Q: What does BSE on r2SCAN give for tetragonal LiBH4 [I-4]?
A: The linear dichroism in Li K-edge XAS is 7.6 Mb and the Bethe-Salpeter exciton binding energy Eb of the first Li 1s absorption peak is 2.1 eV.

Task: estimate the r2SCAN+rVV10 result for monoclinic CrBr2 [C2/m].
Answer: max. atomic moment 3.52 μ_B, magnetisation μ0M 0.00 T and energy advantage of parallel spin alignment over the best alternative arrangement -18 meV per magnetic atom

Q: What does r2SCAN+rVV10 give for Na4CuAuSb2 [Pnnm]?
A: The mean atomic volume is 24 Å³ per atom.

Task: estimate the r²SCAN result for quartz (SiO2) [P3221].
Answer: pressure coefficient dν/dP of the highest optical mode at Γ -3.36 cm⁻¹ per GPa, Grüneisen constant of the highest-wavenumber vibration at the Brillouin zone centre -0.11, pressure derivative of the highest Raman-active phonon frequency -3.36 cm⁻¹ per GPa, γ_min for Γ-point modes with ω > 50 cm⁻¹ -0.52, hydrostatic bulk modulus 39 GPa and maximum zone-center phonon frequency without the nonanalytic correction 1163 cm-1
In the lab, SiO2 (P3221) shows a highest zone-centre phonon of 1157 cm⁻¹ (1.5 K, infrared reflectivity fit).